Computed values

Au4In3Sb in P2/c
functional: MACE-MPA-0 (machine-learned potential)
volume: 22.6 Å³/atom

ZrHfSi₂O₈ in P4̄2m
functional: GGA-PBEsol
volume: 9.9 Å³/atom

Ru₄NbTa₃ in I4/mmm, +1.6% uniaxial strain along [110]
functional: GGA-PBEsol
volume: 15.6 Å³/atom

C₁₆H₄Cl₄N₄ in P1̄, at 1.5 GPa
functional: rVV10
volume: 11.5 Å³/atom
observed: C16H4Cl4N4 (P-1) at ambient pressure: volume 12.89 Å³/atom (296 K, diffraction)